LiCuFeF6 [P42nm] by PBE+U -> formation energy per atom -2.49 eV atom⁻¹
wurtzite magnesium monoxide [P63mc, hexagonal], ε_[0001] = +1.6%, uniaxial by PBEsol (remark: without LO-TO splitting) -> highest optical phonon frequency at Γ 519 1/cm; vs measured: unstrained MgO (rocksalt, Fm-3m): highest zone-centre phonon = 396.5 cm⁻¹ (single crystal, 295 K, infrared reflectance)
Pb4SnS4Te [R3m, rhombohedral] by PBEsol -> lattice constant a 4.228 angstrom, unit-cell parameter c 51.69 angstrom, ρ 7.491 g/cm3, ⟨dNN⟩ 2.952 angstrom, shortest S–neighbor distance in the first coordination shell 2.876 angstrom, distance from S to its farthest first-shell neighbor 2.980 angstrom
Nb4S5Se3 [P3m1], +3% biaxial strain in the (0001) plane by r²SCAN+D3(BJ) -> lattice constant a 3.478 angstrom, unit-cell parameter c 24.57 angstrom, ρ 4.960 g/cm3, ⟨dNN⟩ 2.538 angstrom, shortest Nb–neighbor distance in the first coordination shell 2.487 angstrom, distance from Nb to its farthest first-shell neighbor 2.623 angstrom